First-principles data

formula & symmetry & case & experimental value & functional & remark & result \\
\hline
AlInSbBi & Pmm2 & -0.8% biaxial strain in the (010) plane & - & PET-OMAD-S+D3(BJ) (machine-learned potential) & - & volume per atom 31.7 Å³ per atom \\
orthorhombic TiCaN2 & Pmmn, No. 59 & - & - & PET-OMAD-S (machine-learned potential) & - & formation enthalpy -1.56 eV per atom \\
orthorhombic CuPtCo & Imm2, No. 44 & - & - & DFT (LDA) & doubtful: it includes the strain energy of another functional's geometry & formation enthalpy 0.01 eV per atom \\
orthorhombic In6AuPt2Pd3 & Immm, No. 71 & - & - & DFT (r2SCAN) & doubtful & energy of mixing ΔE_mix (reference states: PdPtIn2 and PdAuIn2, both in space group Fm-3m) -2.657 meV atom⁻¹ \\
cubic TaAlPb2O6 & Fm-3m, No. 225 & - & - & hybrid DFT (HSE06) & - & ρ 9.910 g/cc; mean NN distance 2.105 Å; unit-cell edge length a 7.838 Å; average distance from the Pb site to its 12 nearest neighbors 2.771 Å \\
monoclinic GaAlSb2O8 & P2, No. 3 & under biaxial strain of +0.5% in the (001) plane & - & r2SCAN+rVV10 & - & computed direct band gap 2.670 eV \\
Ta4TeSe7 & P3m1 & - & - & r2SCAN+D3(BJ) & - & formation enthalpy -0.84 eV per atom \\
Cl & Cmce & at 4 GPa & Cl (Cmce) at ambient pressure: highest zone-centre phonon = 540 cm⁻¹ (15 K, Raman spectroscopy) & rVV10 & without LO-TO splitting & ω_max(Γ) 432 1/cm \\
tetragonal Mo7Al & P4/mmm, No. 123 & - & - & r2SCAN+D3(BJ)+SOC & - & volume per atom 15.3 Å³ per atom \\
tetragonal Ag2Lu2Sr3O5Se2 & I4/mmm, No. 139 & - & - & DFT-PBEsol & - & lowest zone-centre optic mode frequency (negative when imaginary) -96.07 1/cm \\
tetragonal ReNCl4 (rhenium nitride tetrachloride) & I4, No. 79 & - & - & DFT (LDA) & without LO-TO splitting & ω_max(Γ) 979 1/cm \\
cubic OsTaLiSi & F-43m, No. 216 & - & - & MS2 & - & computed direct band gap 1.748 eV \\
rhombohedral CuMnF6 & R-3, No. 148 & constrained to the MnAgF6 lattice & - & CHGNet 0.3.0 (machine-learned potential) & - & lowest zone-centre optic mode frequency (negative when imaginary) 66.92 1/cm \\
Cd2Sc3InO8 & R-3m & - & - & DFT (r2SCAN) & - & highest Γ-point phonon frequency of the simulation cell 627.6 1/cm; energy of mixing ΔE_mix (reference states: CdIn2O4 and CdSc2O4, both in space group Fd-3m) 16.99 meV atom⁻¹ \\
ZrTaVSi6 & P2 & - & - & hybrid DFT (HSE06) & doubtful: it includes the strain energy of another functional's geometry & formation enthalpy -0.50 eV per atom \\
trigonal Al2Mg2S3Te2 & P-3m1, No. 164 & at 3 gigapascals & - & HSE06+D3 & - & lowest zone-centre optic mode frequency (negative when imaginary) 37.46 1/cm \\
tetragonal AgPt4Cd3 & I4/mmm, No. 139 & - & - & PET-OMAD-S (machine-learned potential) & - & B_0 164 GPa \\
tetragonal RbCsBr2F2 & I4mm, No. 107 & - & - & hybrid DFT (HSE06) & - & volume per atom 29.9 Å³ per atom \\
monoclinic Cu4PtCoSc6 & C2/m, No. 12 & - & - & SevenNet-l3i5 (machine-learned potential) & - & volume per atom 17.1 Å³ per atom \\
tetragonal Ru2HfB2 & I4/mmm, No. 139 & at 8 gigapascals & - & WC & - & density of states within about 0.2 eV of the Fermi energy 0.590 states/eV per atom \\
rhombohedral Ge5Sn3 & R3m, No. 160 & - & - & GFN1-xTB (tight binding) & - & lowest zone-centre optic mode frequency (negative when imaginary) 28.51 1/cm \\
tetragonal PbSiS4 & I-4, No. 82 & - & - & DFT (r2SCAN) & - & volume per atom 26.6 Å³ per atom \\
CsCl-type ruthenium aluminide & - & - & volume = 13.39 Å³/atom (diffraction) & LAK & - & volume per atom 13.6 Å³ per atom \\
La2Ag5PtAl4 & Cmmm & - & - & DFT-PBEsol & - & density of states within about 0.4 eV of the Fermi energy 0.577 states/eV per atom; arithmetic mean of the Voigt and Reuss shear moduli 38.45 GPa; isotropic Young's modulus in the Voigt–Reuss–Hill (VRH) scheme 102.0 GPa; highest Γ-point phonon frequency of the simulation cell 313.2 1/cm; energy of mixing ΔE_mix (reference states: LaAg3Al2 and LaPt3Al2, both in space group P6/mmm) 11.81 meV atom⁻¹; Poisson's ratio (Voigt–Reuss–Hill average) 0.327 \\